Calculated properties

Formula, Space group, System, Method, Remark, Result, expt.
ZnRh2, "Fd-3m, No. 227", -, DFT (PBEsol), -, density of states within about 0.2 eV of the Fermi level 1.118 states/eV per atom; shear modulus (Hill average) 47.91 GPa; Young's modulus (Hill average) 132.7 GPa; elastic constant C11 227.1 GPa; elastic constant C12 173.3 GPa; elastic constant C44 70.54 GPa, -
Zr2SnS2Se4, "P3m1, No. 156", "ε_[11-20] = -1.2%, uniaxial", HSE06+D3(BJ), -, volume 22.9 Å³ per atom, -
CdAl4P4Se, "R3m, No. 160", -, vdW-DF-cx, -, volume 22.2 Å³ per atom, -
Cu3PSe4, P-43m, +0.5% biaxial strain in the (001) plane, HSE06 hybrid DFT, doubtful, calculated smallest direct gap 0.685 eV, unstrained Cu3PSe4 (Pmn21): band gap = 1.35 eV (optical band gap)
ScPdAuZn, "F-43m, No. 216", -, LAK, -, formation energy -0.64 eV per atom, -
CuAl, "P2/m, No. 10", -, r2SCAN meta-GGA, -, volume 13.2 Å³ per atom, CuAl (C2/m): volume = 14.03 Å³/atom (diffraction)
Ba2LaBiO6, "Fm-3m, No. 225", -, MACE-MPA-0+D3(BJ) (machine-learned potential), -, lowest optical phonon at the zone centre (negative if imaginary) -143.3 cm⁻¹, -
ScSb3Se4Te2, Cm, -, rVV10, -, mean electron effective mass 0.25 electron masses, -
CrB-type ScSi, -, at 7.5 gigapascals, DFT (PBEsol), -, volume 16.6 Å³ per atom, -
LiCuHfBr6, "R3, No. 146", under +1.5% shear between [1-100] and [0001], HSE06+D3(BJ), -, calculated band gap 3.35 eV, -
In3Se2S2, "C2/m, No. 12", biaxially strained by -1.5% in the (001) plane, HSE06 hybrid DFT, -, calculated band gap 0.00 eV, -
Cs2HgClBr3, "Immm, No. 71", -, DFT (PBEsol), -, static dielectric constant 11.9, -
RbCaCO3F, "P-6m2, No. 187", at the lattice parameters of RbSrCO3F, r2SCAN+D3(BJ), -, lowest optical phonon at the zone centre (negative if imaginary) -87.69 cm⁻¹; mean electronic relative permittivity 2.305; long-wavelength refractive index (mean over directions) 1.518; birefringence (extraordinary less ordinary index) -0.111, -
MgAg2SiS4, I-42m, -, PET-OMat-S+D3(BJ) (machine-learned potential), -, bulk modulus 65 GPa, -
Ti3WPt2, P4/mmm, -, MACE-MPA-0 (machine-learned potential), -, shear modulus (Hill average) 62.79 GPa; Young's modulus (Hill average) 169.8 GPa; elastic constant C11 253.8 GPa; elastic constant C12 169.8 GPa; elastic constant C13 150.6 GPa; elastic constant C33 273.2 GPa, -
CdMg3SeTe3, "P3m1, No. 156", -, GLLB-SC, -, hole mass (harmonic mean over directions) 0.420 m_e, -
Cr3Si-type Nb3Si, -, biaxially strained by +1% in the (001) plane, r2SCAN meta-GGA, -, volume 16.8 Å³ per atom, unstrained Nb3Si (Pm-3m): volume = 18.79 Å³/atom (diffraction)
YRu2SiP, "I4mm, No. 107", -, DFT (PBEsol), -, bulk modulus 178 GPa, -
BaCoNiAs2, I-4m2, -, PBEsol+DMFT, -, largest lasting moment of a d shell in the paramagnet 0.459 μB; largest instantaneous moment of a d shell 1.496 μB; mass enhancement of the quasiparticles 1.475, -
ZrIr2Li, "P4/mmm, No. 123", at the lattice parameters of ZrIr2Zn, r2SCAN meta-GGA, -, mean distance to the nearest neighbour 2.743 Å; mean distance from the Li site to its 12 nearest neighbours 2.812 Å, -
B2PSb, "R3m, No. 160", "ε_[0001] = +0.5%, uniaxial", r2SCAN meta-GGA, -, lowest optical phonon at the zone centre (negative if imaginary) 86.40 cm⁻¹; mean lattice thermal conductivity at 300 K 109.0 W/(m K); lattice thermal conductivity across the c axis at 300 K 141.2 W/(m K); mean lattice thermal conductivity at 300 K with a single isotope of each element 129.6 W/(m K), -
Mg2SnS3O, "Cm, No. 8", under +5.4% shear between [001] and [010], HSE06 hybrid DFT, without LO-TO splitting, highest zone-center phonon frequency 571 cm⁻¹, -
PNO, Cc, +1% biaxial strain in the (001) plane, HSE06 hybrid DFT, -, "calculated smallest direct gap 7.125 eV; energy relative to the unstrained cell 0.467 meV/atom; mean in-plane stress, positive in tension 0.865 GPa", -
SnPbSi2O8, "C2/m, No. 12", -, r2SCAN meta-GGA, -, formation energy -1.96 eV per atom, -